First-principles data

1. Mg3ZnO4 (Pmmm), -3% uniaxial strain along [010]: PBEsol on HSE06 bands+SOC electron mobility at 300 K (mean over directions) 208.9 cm²/(V s), electron mobility at 300 K (along the stress) 216.2 cm²/(V s), electron mobility at 300 K (across the stress, on average) 205.2 cm²/(V s)
2. BiAsSe3 (R3m): HSE06+D3(BJ) computed band gap 0.55 eV
3. ordered Cs₀.₅K₀.₅NaSe (P4mm, tetragonal), on the lattice of CsKNa2S2: r2SCAN0 computed band gap 4.23 eV
4. antiperovskite Sr3SnO (Pm-3m): hybrid DFT (HSE06) lowest optical phonon at the zone centre (negative if imaginary) 85.28 cm⁻¹
5. Y2ScInN4 (Cmmm), +1.2% biaxial strain in the (001) plane: TM energy relative to the unstrained cell 3.972 meV/atom, mean in-plane stress, positive in tension 4.437 GPa
6. Ru₂Co₂Ni (P2/m, monoclinic), -3% biaxial strain in the (001) plane, other dimensions held: rev-vdW-DF2 density of states within about 0.2 eV of the Fermi level 1.248 states/eV per atom, spin polarisation near the Fermi level -25.15 %, largest spin moment on one atom 1.648 μB
7. BaLa₂Cd (P4mm, tetragonal): DFT (r2SCAN) density of states within about 0.2 eV of the Fermi level 1.338 states/eV per atom, Drude plasma energy (mean over directions) 3.187 eV, Drude plasma energy (in the basal plane) 3.438 eV, Drude plasma energy (along c) 2.613 eV, resistivity times mean free path, ρλ (mean over directions) 16.58 10⁻¹⁶ Ω m², resistivity times mean free path, ρλ (in the basal plane) 14.12 10⁻¹⁶ Ω m²
8. Mg₂LaYNi₄Ga₄ (C2/m, monoclinic): hybrid DFT (HSE06) volume 17.5 Å³ per atom
9. strontium peroxide (SrO₂) (Cmcm, orthorhombic), -1% uniaxial strain along [100]: r2SCAN+D4 volume 17.2 Å³ per atom; vs lab value: unstrained SrO2 (I4/mmm): volume 13.76 Å³/atom (diffraction)
10. ordered Mg₂Ta₀.₅Nb₀.₅N₃ (Cm, monoclinic), at 2.5 GPa: DFT (r2SCAN) lowest optical phonon at the zone centre (negative if imaginary) 114.3 cm⁻¹, mean electronic relative permittivity 5.857, long-wavelength refractive index (mean over directions) 2.420
11. barium aluminate (BaAl₂O₄) (P6₃22, hexagonal), -1.5% uniaxial strain along [0001]: PBEsol+D3(BJ) computed smallest direct gap 4.093 eV; vs lab value: unstrained BaAl2O4 (P63): band gap 5.8 eV (approximate)
12. Co₂HfSi₂ (I4/mmm, tetragonal): DFT (r2SCAN) computed band gap 0.00 eV
13. W2CoIrNi2Si6 (Fmm2): DFT (r2SCAN) density 8.740 g/cm³, mean distance to the nearest neighbour 2.368 Å, lattice constant a 7.807 Å, lattice constant b 7.886 Å, lattice constant c 11.17 Å, mean distance from Co to its 8 nearest neighbours 2.365 Å
14. W₂Cr₃Mo (Amm2, orthorhombic): optB88-vdW (remark: doubtful: it includes the strain energy of another functional's geometry) formation energy 0.08 eV per atom
15. Hg4Se3S (Amm2): PET-OMat-S (machine-learned potential) highest zone-centre vibration of the computed cell 216.5 cm⁻¹, energy of mixing from HgS and HgSe in the P42/mnm structure 4.184 meV/atom
16. ordered BaTe₀.₆S₀.₂Se₀.₂ (Cm, monoclinic): hybrid DFT (HSE06) shortest distance from Ba to its first shell of neighbours 3.273 Å, longest distance from Ba to its first shell of neighbours 3.518 Å
17. ordered Al₀.₅In₁.₅GeS (C2, monoclinic): MACE-MPA-0 (machine-learned potential) shear modulus (Hill average) 16.92 GPa, Young's modulus (Hill average) 45.75 GPa, Poisson's ratio (Hill average) 0.352, longitudinal speed of sound in a polycrystal 4.064 km/s, transverse speed of sound in a polycrystal 1.942 km/s, elastic Debye temperature 217.1 K
18. ordered Mg₀.₅Hg₀.₅Se (P4̄m2, tetragonal), +2.4% biaxial strain in the (001) plane: HLE16 computed band gap 1.48 eV
19. alpha-gallium nitride, +1.2% uniaxial strain along [11-20]: PBEsol on HSE06 bands+SOC electron mobility at 300 K (mean over directions) 1741 cm²/(V s), electron mobility at 300 K (along the stress) 1819 cm²/(V s), electron mobility at 300 K (across the stress, on average) 1702 cm²/(V s), hole mobility at 300 K (mean over directions) 85.82 cm²/(V s), hole mobility at 300 K (along the stress) 54.99 cm²/(V s), hole mobility at 300 K (across the stress, on average) 101.2 cm²/(V s); vs lab value: unstrained GaN (hexagonal, P63mc): electron mobility 900 cm²/(V s) (298 K); unstrained GaN (wurtzite, P63mc): hole mobility 30 cm²/(V s) (highest value)
20. NbIr (P4/mmm, tetragonal), -1.5% uniaxial strain along [100], other dimensions held: DFT-LDA density of states within about 0.2 eV of the Fermi level 0.792 states/eV per atom, mean Fermi velocity 6.420 10⁵ m/s, energy relative to the unstrained cell 5.569 meV/atom, uniaxial stress, positive in tension -7.945 GPa
21. magnesium silicide (Mg₂Si) (Fm3̄m, cubic), -3.6% uniaxial strain along [001], other dimensions held: hybrid DFT (HSE06) mean distance to the nearest neighbour 2.708 Å, shortest distance from Si to its first shell of neighbours 2.708 Å, longest distance from Si to its first shell of neighbours 2.708 Å
22. ordered Mg₀.₇₅Cd₀.₂₅S₀.₂₅Te₀.₇₅ (R3m, rhombohedral): B3LYP volume 32.1 Å³ per atom
23. CuInSn (P4₂/mmc, tetragonal): DFT (r2SCAN) volume 21.3 Å³ per atom
24. ScGaAlN3 (P3m1): DFT (PBEsol) (remark: without LO-TO splitting) highest zone-center phonon 701 cm⁻¹
25. Ru₂Al₃ (I4/mmm, tetragonal), -1.5% biaxial strain in the (110) plane: hybrid DFT (HSE06) volume 13.1 Å³ per atom
26. ScMnRhPt (F4̄3m, cubic): HISS bulk modulus 154 GPa
27. Rb₂SCl₆ (Fm3̄m, cubic), +1% uniaxial strain along [111]: r2SCAN+D4 energy relative to the unstrained cell 0.241 meV/atom, uniaxial stress, positive in tension 0.286 GPa
28. Mg₅HgO₆ (C2/m, monoclinic): DFT (PBEsol) electron effective mass 0.29 electron masses
29. Sc2ZnO4 (R3m): PET-OMat-S (machine-learned potential) bulk modulus 149 GPa
30. BaAgSn₃ (I4mm, tetragonal), on the lattice of BaCuSn3: hybrid DFT (HSE06) density of states within about 0.2 eV of the Fermi level 0.197 states/eV per atom
31. InCrO₂ (R3̄m, rhombohedral): optB88-vdW (remark: doubtful) spin polarisation near the Fermi level 63.63 %
32. HfSc3Ir2 (Fmm2): DFT (r2SCAN) formation energy -0.81 eV per atom